First-principles data

Compound  Symmetry  experimental value  Functional  Cell volume per atom [Å³ per atom]
orthorhombic AlCuCo$_{4}$Ni$_{6}$  Imm2  -  DFT-PBEsol  10.6
rhombohedral Ga$_{4}$HgSb$_{4}$Te  R3m  -  DFT-HSE06  30.1
LaBiO2Te  P21/m  -  SevenNet-0 (machine-learned potential)  23.3
rhombohedral Ca$_{3}$SiN$_{3}$  R$\bar{3}$  -  DFT-r2SCAN  15.4
monoclinic Au$_{4}$Pd$_{4}$RuBa$_{3}$  P2  -  DFT-HSE06  21.5
orthorhombic Ga$_{2}$Mo$_{3}$B$_{2}$  Immm  -  DFT-PBEsol  12.3
tetragonal Au$_{5}$MgSr  I$\bar{4}$m2  -  PET-OMAD-S (machine-learned potential)  19.5
orthorhombic FeMn$_{3}$C$_{4}$  Pmm2  -  MACE-MPA-0 (machine-learned potential)  9.1
WAu2  Cmcm  -  EAM (force field)  17.7
tetragonal RuRb$_{2}$Cl$_{4}$Br$_{2}$  I4/mmm  -  MACE-MPA-0 (machine-learned potential)  31.3
Cs2Pt2NiSe4  Fmmm  -  DFT-PBEsol  28.1
orthorhombic NaCN$_{4}$H$_{3}$O  Pmma  volume = 10.64 Å³/atom (diffraction)  rev-vdW-DF2  10.3
orthorhombic Pt$_{2}$RuZr$_{6}$Si$_{6}$  Immm  -  PET-OMAD-S (machine-learned potential)  16.6
triclinic Cd$_{2}$SiGePAs$_{3}$  P1  -  PET-MAD-S 1.6+D3(BJ) (machine-learned potential)  23.5
orthorhombic Al$_{2}$AuZr  Cmcm  -  DFT-PBEsol  17.5
rhombohedral TaSnHfSe$_{6}$  R3  -  rev-vdW-DF2  25.1